{"formula": "MoSi2C3", "sg": "Imm2", "case": "-0.75% [100] uniaxial strain", "xc": "MACE-MPA-0 (machine-learned potential)", "energy relative to the unstrained cell [meV/atom]": 0.559, "uniaxial stress, positive in tension [GPa]": -2.094}
{"formula": "Sn2Ge2Se3Te", "sg": "Pm", "case": "under +3.38% shear between [010] and [001]", "xc": "rev-vdW-DF2", "mean distance to the nearest neighbour [Å]": 2.685, "shortest distance from Te to its first shell of neighbours [Å]": 2.769, "longest distance from Te to its first shell of neighbours [Å]": 2.959}
{"formula": "YIn2N3", "sg": "P-3m1", "xc": "PBE", "remark": "doubtful", "mean electronic relative permittivity": 10.00, "long-wavelength refractive index (mean over directions)": 3.163}
{"formula": "beta-PtO2", "sg": "Pnnm", "experimental value": "a = 4.484, b = 4.539, c = 3.136 Å (experimental value quoted from Range et al. 1987, on the paper's own axes); PtO2 (phase not stated): density 10200 kg/m³ (298 K)", "xc": "r2SCAN", "density [g/cm³]": 11.64, "mean distance to the nearest neighbour [Å]": 2.010, "lattice constant a [Å]": 4.512, "lattice constant b [Å]": 4.546, "lattice constant c [Å]": 3.157, "shortest distance from Pt to another atom [Å]": 2.010}
{"formula": "SnGe2SiO8", "sg": "C2/m", "case": "+1% (001) biaxial strain", "xc": "MS2", "volume [Å³/atom]": 10}
{"formula": "Cu2CoSnSe4", "sg": "Fmm2", "case": "under +1.5% shear between [100] and [010]", "xc": "LDA", "density of states within about 0.4 eV of the Fermi level [states/eV per atom]": 0.603, "largest spin moment on one atom [μB]": 1.262, "energy relative to the unstrained cell [meV/atom]": 0.152, "shear stress [GPa]": 0.156}
{"formula": "WSiC2", "sg": "P3m1", "xc": "r2SCAN", "density of states within about 0.2 eV of the Fermi level [states/eV per atom]": 0.366, "shear modulus (Hill average) [GPa]": 95.28, "Young's modulus (Hill average) [GPa]": 253.1, "elastic constant C11 [GPa]": 417.3, "elastic constant C12 [GPa]": 141.7, "elastic constant C13 [GPa]": 141.2}
{"formula": "IrMoO5", "sg": "Amm2", "xc": "SevenNet-0 (machine-learned potential)", "shear modulus (Hill average) [GPa]": 41.36, "Young's modulus (Hill average) [GPa]": 115.1}
{"formula": "Mo3ReS5Se3", "sg": "P3m1", "xc": "rev-vdW-DF2", "volume [Å³/atom]": 19}
{"formula": "HfTiSi4", "sg": "Amm2", "case": "+1.5% biaxial strain in the (001) plane", "xc": "PW91", "calculated band gap [eV]": 0.0}
{"formula": "Cs2Tl2Br3Cl3", "sg": "Fmm2", "xc": "r2SCAN", "mean electron effective mass [m_e]": 0.28}
{"formula": "Na2PtO3", "sg": "Fddd", "case": "-3% (001) biaxial strain", "experimental value": "unstrained Na2PtO3 (Fddd): volume 11.17 Å³/atom (diffraction)", "xc": "PET-MAD-S 1.6 (machine-learned potential)", "volume [Å³/atom]": 11}
{"formula": "hexagonal close-packed Mg", "experimental value": "volume 23.79 Å³/atom (diffraction)", "xc": "PW91", "volume [Å³/atom]": 23}
{"formula": "Lu2YSc3O9", "sg": "P3m1", "case": "-1.5% biaxial strain in the (0001) plane", "xc": "r2SCAN", "calculated band gap [eV]": 3.9}
{"formula": "Li2TaNbO6", "sg": "R-3", "xc": "PBEsol", "remark": "without LO-TO splitting", "highest zone-center phonon frequency [cm-1]": 888}
{"formula": "Mn3SnN", "sg": "R-3m", "experimental value": "Mn3SnN (perovskite, Pm-3m): saturation moment per atom 0.396 μB (ferromagnetic, per Mn atom)", "xc": "optB88-vdW", "net magnetic moment [μB/atom]": 0.0}